Computed values

formula; space group; system; theory; cell volume per atom [Å3/atom]; experiment
Mo₃PdSe₈; #148; -; DFT (r2SCAN); 20.2; -
In₃Se₂; #12; -; DFT (PBEsol); 26.0; -
ordered PtSe₀.₅S₀.₅; #69; -; optB88-vdW; 20.8; -
B19 titanium nickelide; #51; -; r2SCAN+rVV10; 13.2; TiNi (P21/m): volume 13.70 Å³/atom (diffraction)
CoSnCl₅F; #1; at 1 GPa; r2SCAN+rVV10; 20.4; -
W₂GaC; #194; at 1.5 GPa; DFT (PBEsol); 13.0; -
InAl3NAs3; P3m1; -; DFT-LDA; 20.3; -
LuSc₃S₃O₄; #38; -; DFT (PBEsol); 14.2; -